Computed values

We ran PBEsol on Zn$_2$Cd$_2$SSe$_3$ (space group Amm2) and found that its transverse speed of sound in a polycrystal is 2.006 km/s and its elastic Debye temperature is 231.7 K.
We ran LDA on 3C-AlN and found that its computed band gap is 3.23 eV. In the lab, it shows a band gap of 5.34 eV (zinc blende, indirect).
When wurtz-stannite CdAg$_2$SiS$_4$ (ε$_{biax}$ = +1.6% in the (010) plane, all other strains zero) is calculated with HSE06, the computed smallest direct gap is 2.127 eV, the energy relative to the unstrained cell is 4.469 meV/atom and the mean in-plane stress, positive in tension is 1.929 GPa. In the lab, unstrained CdAg2SiS4 (Pmn21) shows a band gap of 2.56 eV (powder, diffuse reflectance).
We ran SG4 on ScZrSi$_2$Bi$_2$ (space group P4mm) (remark: without LO-TO splitting) and found that its top optical phonon is 315 cm-1.
When Ta2NbC2N (space group Cm) is calculated with HSE06, the density of states within about 0.4 eV of the Fermi level is 0.471 states/eV per atom and the energy of mixing from Ta2NbN3 and Ta2NbC3 in the Amm2 structure is -13.47 meV/atom.
We ran optB86b-vdW on AgCoCaGe$_2$ (space group F222) and found that its density of states within about 0.4 eV of the Fermi level is 0.683 states/eV per atom, its spin polarisation near the Fermi level is -21.22 % and its largest spin moment on one atom is 0.852 μB.
When chalcopyrite TlAgSe$_2$ (space group I$\bar{4}$2d) (under biaxial strain of -0.75% in the (100) plane) is calculated with PET-OMAD-S (machine-learned potential), the energy relative to the unstrained cell is 0.417 meV/atom and the mean in-plane stress, positive in tension is -0.304 GPa.
We ran optB88-vdW on AuSrBaGe (space group R3m) and found that its density of states within about 0.2 eV of the Fermi level is 0.886 states/eV per atom and its mean Fermi velocity is 2.489 10⁵ m/s.